Calculated properties

| compound | space group | case | theory | result | measured |
|---|---|---|---|---|---|
| ordered Mg0.4Cd0.6Te | I-4m2 | +2.4% [100] uniaxial strain, lateral dimensions fixed | PBEsol | calculated min. direct gap 1.121 eV | Mg0.4Cd0.6Te (alloy, F-43m): band gap 2.35 eV (film, 5 K) |
| ordered AgScS1.5Se0.5 | C2 | (001) biaxial strain, ε = -1% | HSE06 | calculated min. direct gap 3.064 eV | - |
| TaNaLi2S4 | P-42m | +4.5% (001) biaxial strain, out-of-plane dimension fixed | GW (G₀W₀@HSE06) | calculated min. direct gap 6.184 eV | - |
| wurtzite ZnTe | P63mc | - | LDA | calculated min. direct gap 1.371 eV | ZnTe (P63mc): band gap 2.3 eV (nanostructure, micro-photoluminescence of single nanowires at room temperature) |
| C2H6Zn | P21/c | under 1 GPa pressure | DSH | calculated min. direct gap 7.272 eV | - |
| AlBiO3 | C2/m | -1% biaxial strain in the (001) plane | evGW0@r2SCAN | calculated min. direct gap 4.623 eV | - |
| ZrTl2F6 | P-3m1 | (0001) biaxial strain, ε = +3% | HISS | calculated min. direct gap 6.761 eV | - |
| half-Heusler NiZrGe | F-43m | - | evGW0@r2SCAN | calculated min. direct gap 1.880 eV | - |
| Al5PSb4 | I-4 | +1.2% biaxial strain in the (001) plane | DD-PBE0 | calculated min. direct gap 1.992 eV | - |
| Hg5CdS2Se4 | P1 | +1% (001) biaxial strain, out-of-plane dimension fixed | CAM-B3LYP | calculated min. direct gap 2.417 eV | - |
| Ag2CdSiSe2Te2 | Fmm2 | - | HSE06 | calculated min. direct gap 1.027 eV | - |
| SiC | P3m1 | - | r2SCANh | calculated min. direct gap 3.904 eV | SiC (3C, F-43m): smallest direct gap 6.0 eV (298 K) |
| SrAl2Si2O8 (strontium aluminosilicate) | P-3 | lattice fixed to that of BaAl2Si2O8 | AM05 | calculated min. direct gap 4.757 eV | - |
| SnSi2 | I-4m2 | (001) biaxial strain, ε = -1% | evGW0@r2SCAN | calculated min. direct gap 0.787 eV | - |
| CsAgSn2O3 | C2 | - | r²SCAN | calculated min. direct gap 1.480 eV | - |
| WIn6O12 | R-3 | - | HSEsol | calculated min. direct gap 3.832 eV | - |
| Ge3Si4C7 | R3m | - | HSE06 | calculated min. direct gap 4.250 eV; direction-averaged hole mass m_h (harmonic mean) 0.552 m₀; arithmetic mean of the Voigt and Reuss shear moduli 183.3 GPa; aggregate Young's modulus Y (VRH) 429.1 GPa; second-order elastic constant C11 483.1 GPa; second-order elastic constant C12 109.6 GPa | - |
| ZrP2O6F2 | P-3m1 | +3% (0001) biaxial strain, out-of-plane dimension fixed | B3LYP | calculated min. direct gap 5.909 eV | - |
| SnC2N2Te2 | P-1 | - | HISS | calculated min. direct gap 2.670 eV | - |
| SnZrBa2O6 | I4/m | - | revPBE0 | calculated min. direct gap 6.750 eV | BaZr0.5Sn0.5O3 (alloy, Pm-3m): band gap 4.2 eV (UV-vis diffuse reflectance at room temperature) |
| KLi2Sb | R3m | - | MVS | calculated min. direct gap 1.269 eV | - |
| zinc aluminate spinel | - | (110) biaxial strain, ε = -3% | optB88-vdW | calculated min. direct gap 4.078 eV | - |
| ordered CdSe0.6Te0.4 | Imm2 | - | TASK | calculated min. direct gap 1.578 eV | CdSe0.6Te0.4 (hexagonal, P63mc): band gap 1.55 eV (film, optical absorption) |
| ordered Sc0.75In0.25N | I4/mmm | uniaxial [001] strain of +1% | r2SCAN0 | calculated min. direct gap 2.802 eV | - |